DFT results

Ti4TcMn [Pmmn] was studied in r2SCAN, where its ΔH_f equals -0.23 eV/atom. Within r2SCANh, Bi3ScSi6O18 [P3] is found to have a calculated E_g (direct) of 4.97 eV, a calculated band gap with SOC of 4.67 eV, a mass per unit volume of 5.01 g/cm^3 and an E_compound − E_competing phases of 47 meV/atom. Within r2SCAN, Ba2NiSn6 [P-3m1] is found to have a bulk elastic modulus of 32 GPa. La3Pd4Zn4 [Immm] was studied in r2SCAN, where its ΔH_f equals -0.72 eV/atom. Within r2SCAN, SrAl2S4 [Cccm] is found to have a volume of 23.7 Å3/atom. Hf36SnSi17C18 [P-6m2] was studied in PBEsol, where its bulk elastic modulus equals 173 GPa. Within r2SCAN+rVV10, a (023)-oriented surface of Zr4AlN2 [Cmcm] is found to have a surface energy of 2.12 J m⁻². The (321) surface of Mo3Pt2N [P4132] was studied in r2SCAN, where its surface energy equals 2.72 J m⁻². A dilute Si solute in Nb15SiB16 [Cmm2] was studied in r2SCAN (remark: with the Si on B), where its enthalpy of solution of the dopant equals -0.23 eV, its dopant solution energy at the solubility limit equals 0.98 eV, its volume change per dopant atom equals 7.7 Å^3 and its solute-vacancy binding energy equals 0.73 eV. Within r2SCAN, a (103)-oriented surface of ZnAl2GeN4 [I-42m] is found to have a surface energy of 2.66 J m⁻². Within r2SCAN, ordered InTe0.5Se0.5 [R3m] is found to have a ΔH_f of -0.56 eV/atom. CaNdTe2 [P4/mmm] was studied in r2SCAN+rVV10 (remark: 4f moments left out), where its magnetic moment equals 0.00 μB per atom. Within r2SCAN, the point defect H_i in Nb5In2 [C2/m] is found to have an E_b of one added H atom of 0.52 eV, a ΔV_rel(H_i) of 2.7 Å^3 and a change in total cell magnetisation on addition of one hydrogen atom of 0.00 Bohr magnetons. Sr3GdRhO6 [R-3c] was studied in r2SCAN (remark: the magnetic order is undecided), where its highest magnetic moment on any atom equals 6.85 Bohr magnetons, its saturation magnetisation μ_0M_s equals 0.52 T and its E(lowest non-FM order) − E(FM) equals 0.0 meV per magnetic atom. Within r2SCAN, Ca3MgTe4 [R-3m] is found to have a ΔH_f of -1.68 eV/atom. Within r2SCAN, Sr3Ir2O7 [P2/c] (remark: without spin-orbit coupling) is found to have a calculated E_g of 0.13 eV. In the lab, Sr3Ir2O7 (Ruddlesden-Popper n=2, Ccce) shows a band gap of 0.1 eV (single crystal, 10 K, reflectance and ellipsometry).